| crystal | symmetry | system | theory | result |
|---|---|---|---|---|
| LaMgAlS₄ (lanthanum magnesium aluminum sulfide) | Ama2, no. 40 | ion: Mn2+ | a hybrid's calculation of manganese's light (HSE06 ΔSCF on r2SCAN+U's structure, scaled to measurement) | Mn²⁺ photoluminescence (PL) energy 1.72 eV |
| LiNbCl₆ (lithium niobium chloride) | R3̄, no. 148 | (112̄6) surface plane | band alignment in G0W0 (on r2SCAN's bands) | quasiparticle ionisation energy (IE) from G_0W_0 9.27 eV; one-shot GW electron affinity at the most stable facet 5.34 eV |